Computed values

crystal, symmetry, system, method, remark, result, experiment
BaZnFeH₆, F-43m, -, DFT (LDA), doubtful, orientationally averaged effective hole mass (harmonic average) 5.435 mₑ, -
MoSSe, P-6m2, -1.5% uniaxial strain along [11-20], GW (G0W0 from PBE), -, calculated electronic band gap 1.2 eV, "MoSSe (Janus 1H monolayer, P3m1): optical gap 1.75 eV (monolayer, 77 K, photoluminescence)"